Computed values

| compound | symmetry | system | method | calculated band gap [eV] | observed |
|---|---|---|---|---|---|
| In6P5Sb | C222, #21 | on the lattice of In6P5As | HISS | 1.45 | In6P5Sb (alloy, F-43m): band gap 1.03 eV (film, 10 K, fit to optical absorption spectrum) |
| InGa2Al3As6 | P3m1, #156 | +1.5% biaxial strain in the (0001) plane | DFT-HSE06 | 1.18 | - |